At the r2SCAN meta-GGA level, a dilute Cu solute in rhombohedral Zr5CN4 (R-3m, #166) shows a heat of solution of Cu of 2.58 eV, a heat of solution of Cu at saturation of 2.58 eV, a change of volume by one atom of Cu of -1.9 Å³ and an excess of the heat at saturation over that from the element of 0.00 eV. In the lab, ZrN (Fm-3m) shows a formation enthalpy of -365.3 kJ/mol (298.15 K). At the r2SCAN meta-GGA level, hexagonal ZrN (P63/mmc, #194) (no spin) shows a formation energy of -1.95 eV per atom. At the r2SCAN meta-GGA level, trigonal Cu4Te (P-3, #147) shows a volume of 17.0 Å³ per atom. According to r2SCAN meta-GGA, Pb2Pr2O7 pyrochlore has a volume of 14.9 Å³ per atom. According to r2SCAN+U, monoclinic Cu3O4 (C2/m, #12) has a volume of 10.4 Å³ per atom. In experiments on ZnTe (F-43m), the band gap is 2.26 eV (bulk). At the HSE06 hybrid DFT level, cubic ZnTe (Pa-3, #205) shows a computed band gap of 1.31 eV. At the r2SCAN+rVV10 level, monoclinic NbReO6 (P21, #4) shows a formation energy of -2.14 eV per atom. When Sc2O3 (Ia-3) is measured, the volume is 11.92 Å³/atom (diffraction). According to r2SCAN meta-GGA, rhombohedral Sc2O3 (R-3c, #167) has a volume of 11.7 Å³ per atom. According to r2SCAN+rVV10, orthorhombic Be13Se15 (Pmmn, #59) has a density of 4.35 g/cm³, an energy above competing phases of 34 meV/atom and a cohesive energy of 4.09 eV/atom. According to HSE06 hybrid DFT, triclinic CuTaW3O12 (P-1, #2) has a computed least direct gap of 1.33 eV, a density of 7.65 g/cm³ and an energy above competing phases of 43 meV/atom. According to r2SCAN+U, Mn15O16 (Cmmm) has a bulk modulus of 150 GPa. At the r2SCAN meta-GGA level, MnIrSe (F-43m) shows a formation energy of -0.12 eV per atom. According to r2SCAN meta-GGA, triclinic Ti19N20 (P-1, #2) has a formation energy of -1.92 eV per atom. According to r2SCAN meta-GGA, tetragonal LuSc7RuPd5CuAu (P4/nmm, #129) has a density of 7.95 g/cm³, an energy above competing phases of 33 meV/atom, a cohesive energy of 4.95 eV/atom and a states at Fermi level of 0.60 per eV per atom. According to r2SCAN meta-GGA, the (211) surface of tetragonal Al2MoO6 (P42/mnm, #136) has a surface energy of 1.00 J/m². According to PBEsol against the same mixture relaxed again, triclinic Hf4Zr16O37S (P1, #1) (compare: mixture) has an energy in PBEsol above the mixture of its competing phases of 94 meV per atom. According to HSE06 hybrid DFT, LaBi2CuO4Br2 (C222) has a formation energy of -1.64 eV per atom. According to r2SCAN+U, monoclinic BiMnO(PO4) (P21/c, #14) has a shear modulus of 40 GPa and a Young's modulus of 103 GPa. According to r2SCAN meta-GGA, the (10-11) surface of rhombohedral LiRhPd3Zn3 (R-3m, #166) (remark: on the RhPdZn2 side of (10−11), C next to Rh, H to Pd and Rh) has an energy of CH4's fragments side by side in r2SCAN of 0.19 eV. According to r2SCAN+rVV10, the (01-18) surface of rhombohedral AlBPN (R3m, #160) has a surface energy of 1.82 J/m². According to r2SCAN meta-GGA, KWO3 (P63/mmc) has a volume of 13.0 Å³ per atom. According to r2SCAN+rVV10, the (001) surface of tetragonal Cs4Li3CuSe2S2 (P-4m2, #115) has a semilocal ionisation energy of 1.38 eV and a semilocal electron affinity of -0.41 eV. According to r2SCAN meta-GGA, cubic TaGe (P213, #198) has a mean energy of a set of vacancies of 2.71 eV. According to r2SCAN+rVV10, monoclinic LiZn8GaSe2S8 (Pm, #6) (no spin) has a formation energy of -0.95 eV per atom.